Computed values

C16 Zr₂Ni in I4/mcm by vdW-DF2 => longitudinal sound velocity 4.37 km s⁻¹, transverse sound velocity 1.50 km s⁻¹, Debye temperature θD 183 K; vs measured: longitudinal speed of sound 4.3 km/s (tetragonal CuAl2-type, 300 K, ultrasonic sound velocity), transverse speed of sound 1.801 km/s (tetragonal CuAl2-type, 300 K, ultrasonic sound velocity), Debye temperature 216 K (CuAl2 type)
tetragonal TlInTe₂ in I4/mcm by AM05 => longitudinal sound velocity 2.31 km s⁻¹, transverse sound velocity 1.34 km s⁻¹, Debye temperature θD 138 K; vs measured: Debye temperature 148 K (TlSe type)
CsCl-type TlBr by BEEF-vdW => longitudinal sound velocity 1.95 km s⁻¹, transverse sound velocity 1.04 km s⁻¹, Debye temperature θD 104 K; vs measured: longitudinal speed of sound 2.139 km/s (CsCl type, single crystal, 300 K, Hill average of single-crystal constants, ultrasonic pulse), transverse speed of sound 1.096 km/s (CsCl type, single crystal, 298 K, Hill average of single-crystal constants, ultrasonic pulse), Debye temperature 115 K
LaTi₂Al₂₀ in Fd-3m by vdW-DF3-opt2 => longitudinal sound velocity 7.19 km s⁻¹, transverse sound velocity 4.37 km s⁻¹, Debye temperature θD 556 K
tetragonal Zn₃P₂ by optB88-vdW => longitudinal sound velocity 4.78 km s⁻¹, transverse sound velocity 2.56 km s⁻¹, Debye temperature θD 317 K; vs measured: longitudinal speed of sound 5290 m/s, or 5.29 km/s (polycrystal, ultrasonic), transverse speed of sound 2501 m/s (polycrystal, ultrasonic), Debye temperature 284 K (300 K)
MgAl2O4 spinel in Fd-3m by r²SCAN+D3 => longitudinal sound velocity 9.81 km s⁻¹, transverse sound velocity 5.45 km s⁻¹, Debye temperature θD 845 K; vs measured: longitudinal speed of sound 9730 m/s (spinel, polycrystal), transverse speed of sound 5.62 km/s (Voigt-Reuss-Hill average of measured elastic constants), Debye temperature 863 K (spinel, single crystal, 298 K, from elastic constants, Hill average from single-crystal elastic constants, ultrasonic pulse)
NaCl by PBE+D3 => longitudinal sound velocity 4.73 km s⁻¹, transverse sound velocity 2.73 km s⁻¹, Debye temperature θD 320 K; vs measured: longitudinal speed of sound 4.666 km/s (isotropic speed), transverse speed of sound 2.63 km/s (halite, isotropic polycrystal average), Debye temperature 320 K (calorimetric, limit T to 0 K)
CdSnP₂ chalcopyrite by BEEF-vdW => longitudinal sound velocity 4.49 km s⁻¹, transverse sound velocity 2.47 km s⁻¹, Debye temperature θD 272 K; vs measured: Debye temperature 264 K (chalcopyrite)